Calculations on ordered Ba4Si0.5Ge0.5Br4 (P-1, no. 2) with PBEsol+D3(BJ) (remark: doubtful: it includes the strain energy of another functional's geometry) yield a formation energy per atom of -1.79 eV atom⁻¹.
Calculations on In4Ag2Au (P-1, no. 2) with DFT (r2SCAN) yield a cell volume per atom of 22.5 A^3/atom.
Calculations on the (11-20) facet of AgTi3S6 (R-3, no. 148) (8.8-Å-thick slab) with DFT (LDA) yield an E_vac − EF of 5.45 eV.
Calculations on the (100) facet of Cu2SiSeTe2 (Cmc21, no. 36) (12.2-Å-thick slab) with DFT (r2SCAN) yield a mean NN distance of 2.417 Å, a z_max − z_min of the slab's atomic positions of 10.40 Å and a shortest interatomic distance of 2.372 Å.
Calculations on Ga_In in SnInAu (F-43m, no. 216) (site fraction 1/8) with r2SCAN+D3(BJ) yield a substitution energy E_sub of 0.24 eV.
Calculations on Ni_Zn (site 1 of 2) in ordered Mg0.5Zn0.5Se (Cm, no. 8) (biaxially strained by +0.8% in the (10-10) plane ({211} in cubic notation), substituted fraction 1/8) with PBEsol+SOC yield a net spin magnetization integrated over the cell of 1.997 Bohr magnetons, a max. atomic spin moment ms of 1.166 Bohr magnetons and a maximum on-site orbital magnetic moment (absolute value) of 0.146 Bohr magnetons.
With DFT (LDA), we obtain for the (110) facet of WRuO5 (Pmma, no. 51) (4.0-Å-thick slab) a near-Fermi-level density of states (DOS, window half-width ≈ 0.2 eV) of 0.412 states/eV per atom.
Calculations on the (100) facet of Hg2CdSTe2 (Imm2, no. 44) (4.5-Å-thick slab) with hybrid DFT (HSE06) yield an EA of 3.85 eV.
Calculations on the (100) facet of WNb2Si2 (P4/mbm, no. 127) (13.1-Å-thick slab) with DFT (PBEsol) yield a specific surface energy of 2.63 J/m^2.
With DFT (r2SCAN), we obtain for the (10-10) surface of Ca6Sn2O (P-3m1) (11.9 Å film) a specific surface energy of 0.84 J/m^2.
Calculations on Ni4Pt2Mn (P-1, no. 2) with PBEsol+DMFT yield a maximum dynamically screened moment of a d shell in the paramagnetic state of 3.653 Bohr magnetons and a largest instantaneous d-electron local moment of 3.799 Bohr magnetons.
With DFT (r2SCAN), we obtain for P_Si (site 2 of 5) in Ti2Si5C7 (R3m, no. 160) (20% P-doped) (remark: doubtful: the moment doesn't fit the electron count, so bands are partly filled on this k-mesh) a net spin magnetization integrated over the cell of 0.847 Bohr magnetons and a max. atomic spin moment ms of 0.360 Bohr magnetons.
With hybrid DFT (HSE06), we obtain for neutral antisite vanadium on the molybdenum sublattice (site 1 of 4) in Mo5V3N8 (P2/m, no. 10) (32-atom simulation cell, with respect to the elemental phases) (remark: doubtful: it includes the strain energy of another functional's geometry) a defect formation enthalpy ΔHf of -1.77 eV.
With DFT (r2SCAN), we obtain for Bi substituting for Se (site 3 of 4) in NbSn4S6Se4 (P3m1) (1 in 12) (remark: doubtful: the cells may differ in a second way, such as a distortion that only some of them made, so their differences needn't come from the stated change) a near-Fermi-level density of states (DOS, window half-width ≈ 0.4 eV) of 0.174 states/eV per atom.
Calculations on a 2D form of At2Br with r2SCAN+D4 yield an ionization potential (IP) of 6.15 eV.
With DFT (PBEsol), we obtain for the (100) surface of CeTiGe (I4/mmm) (4.0 Å film) a specific surface energy of 1.54 J/m^2.
With DFT (PBEsol), we obtain for Ta_Sc in ZnScMg2 (I4/mmm, no. 139) (site fraction 1/10) (remark: doubtful) a substitution energy E_sub of 1.70 eV.
Calculations on WCaO4 (I41/a, no. 88) with DFT (PBEsol) yield a cell volume per atom of 12.8 A^3/atom. In experiments on it, the volume is 13.04 Å³/atom (298 K, diffraction).
Calculations on a neutral Se vacancy (site 3 of 6) in TaMo3Se6Te2 (Cm) (24-atom cell, from the pure elements) with PET-MAD-S 1.6 (machine-learned potential) (remark: doubtful: it includes the strain energy of another functional's geometry) yield a defect formation enthalpy ΔHf of 3.37 eV.
Calculations on neutral V_Cr in Al6CrHf (P4/mmm, no. 123) (32-atom simulation cell, with respect to the elemental phases) with r2SCAN+rVV10 yield a defect formation enthalpy ΔHf of 1.62 eV.
Calculations on Hf_Zr (next to 3 N) in Zr3CN (R3m, no. 160) (site fraction 1/21) with DFT (PBEsol) yield a near-Fermi-level density of states (DOS, window half-width ≈ 0.4 eV) of 0.541 states/eV per atom.
Calculations on Sb_Si in La4SiAs2Se (P2/m, no. 10) (site fraction 1/4) with SevenNet-l3i5 (machine-learned potential) yield a substitution energy E_sub of -1.50 eV.
Calculations on the (110) facet of Sn2Ni3Sb (Cmcm, no. 63) (17.7-Å-thick slab) with BEEF-vdW (remark: doubtful: it includes the strain energy of another functional's geometry) yield a specific surface energy of 1.15 J/m^2.
With r2SCAN+SOC, we obtain for the (010) surface of Tl2Cu2ZrS4 (C2/m) (5.6 Å film) (remark: doubtful: it includes the strain energy of another functional's geometry) a specific surface energy of 0.47 J/m^2.